dicesium trisulfide (Cs2S3) [Cmc21]
functional: PBEsol
density ρ: 3.629 g/cm³
nearest-neighbor distance averaged over all atoms: 2.603 angstrom
a-axis length: 7.568 angstrom
b lattice parameter: 11.00 angstrom
length of lattice vector c: 7.959 angstrom
average distance from the S site to its first coordination shell: 2.083 angstrom
expt.: density 3.47 g/cm³, a = 7.712, b = 10.939, c = 8.111 Å (diffraction, on the paper's own axes)

In3PAsSb [Imm2]
functional: PBEsol
θD from elastic constants: 231.3 K

SrCaHfIrO6 [I-4], +1.5% uniaxial deformation along [100]
functional: PBEsol
length of lattice vector c: 8.026 angstrom
density ρ: 7.891 g/cm³
nearest-neighbor distance averaged over all atoms: 2.101 angstrom
d_min(O–first shell): 1.985 angstrom
distance from oxygen to the furthest atom in its first coordination sphere: 2.051 angstrom
mean transverse strain ε_trans: -0.480 %

SiGe7 [P-43m], -0.8% biaxial strain in the (111) plane
functional: optB88-vdW
remark: doubtful: the gap is so narrow that the bands may be crossed or inverted
calculated minimum direct band gap: 0.228 eV

HfTi2NbSi8 [Amm2], +3% biaxial strain in the (001) plane
functional: PBEsol
V/N: 15.1 Å³ per atom

FePd [Pm-3m]
functional: PBE
remark: not the ground state
near-Fermi-level density of states (DOS, window half-width ≈ 0.2 eV): 1.482 states/eV per atom
average vF: 2.805 10⁵ m/s
spin polarization near the Fermi level: -81.81 %
highest spin magnetic moment among all atomic sites: 3.160 μB
ΔE (vs. P63/mmc phase): 43.79 meV/atom
expt.: FePd (CuAu (L1_0) type, ordered, P4/mmm): ordered moment 2.9 μB (for Fe, extrapolated to 0 K, neutron diffraction and magnetization)

ZrNb2TiSi4 [Pmm2], P = 5 GPa
functional: PBE
calculated band gap: 0.00 eV

Ba2TiRuO6 [P4/mmm], at 6 GPa
functional: PBE
near-Fermi-level density of states (DOS, window half-width ≈ 0.2 eV): 0.368 states/eV per atom
spin polarization near the Fermi level: 17.24 %

RuFe2Ni [P4/mmm], +1% uniaxial deformation along [001]
functional: r2SCAN
near-Fermi-level density of states (DOS, window half-width ≈ 0.2 eV): 1.146 states/eV per atom
average vF: 2.231 10⁵ m/s
spin polarization near the Fermi level: -28.52 %
highest spin magnetic moment among all atomic sites: 3.055 μB

ScAl3O6 [R3], (0001)-plane biaxial strain: -0.5%
functional: PBEsol
strain along the (0001) plane normal: 0.329 %

tantalum diselenide (TaSe2), nanosheet
functional: PBE
remark: without LO-TO splitting
maximum zone-center phonon frequency (no LO-TO splitting): 254 1/cm

MgZnSnO4 [Imma], (001)-plane biaxial strain: +2%
functional: rigid-ion Morse (force field)
V/N: 11.6 Å³ per atom

1T-TaS2 [P-3m1], at 4 GPa
functional: LDA
near-Fermi-level density of states (DOS, window half-width ≈ 0.2 eV): 0.417 states/eV per atom
average vF: 6.245 10⁵ m/s

Sn2Ge3Si3 [P3m1]
functional: PET-OMAD-S (machine-learned potential)
V/N: 24.3 Å³ per atom

zirconium ditelluride (ZrTe2), nanosheet, isotropic in-plane strain of -1.5%
functional: PBEsol
calculated band gap: 0.00 eV

RuIrGeSi [P4mm]
functional: PBE
near-Fermi-level density of states (DOS, window half-width ≈ 0.2 eV): 0.466 states/eV per atom
intraband plasma frequency ωp (isotropic average): 5.835 eV
ħω_p,ab: 6.071 eV
bare c-axis plasma frequency ωp,c: 5.334 eV
ρ × λ (directional average): 10.27 10⁻¹⁶ Ω m²
in-plane ρλ product: 10.38 10⁻¹⁶ Ω m²